Calculated properties

formula & symmetry & method & cell volume per atom [Å3/atom] & lab value \\
\hline
NaMgF3 & Pm-3m & r2SCAN0 & 11.5 & NaMgF3 (Pnma): volume 11.18 Å³/atom (293 K, diffraction) \\
TiSi2O6 & C2 & HSE06 & 14.9 & - \\
Li$_2$SnCl$_6$ (lithium tin chloride) & P$\bar{3}$1c & r2SCAN & 22.3 & - \\
Ba$_2$CoO$_4$ (barium cobalt oxide) & C2/m & r2SCAN+U & 17.1 & Ba2CoO4 (P21/c): volume 16.64 Å³/atom (293 K, diffraction) \\
As$_3$CsFe$_4$P & Amm2 & r2SCAN & 26.5 & - \\
LiY$_4$RhSi$_4$ (lithium yttrium rhodium silicide) & P2$_1$/m & r2SCAN & 20.2 & - \\
CsFeO$_8$S$_2$ & P$\bar{3}$ & r2SCANh & 15.3 & - \\
CsRbK4O3 & Ama2 & r2SCAN & 22.7 & - \\
CsBeAs (cesium beryllium arsenide) & P6$_3$/mmc & r2SCAN & 26.4 & - \\
K$_3$NaCaAs$_2$ (potassium sodium calcium arsenide) & P$\bar{4}$m2 & r2SCAN & 29.2 & - \\
NaMn$_2$O$_4$ (sodium manganese oxide) & P2/m & r2SCAN+U & 12.2 & - \\
BLi$_6$N$_3$ & R$\bar{3}$ & r2SCAN & 8.8 & - \\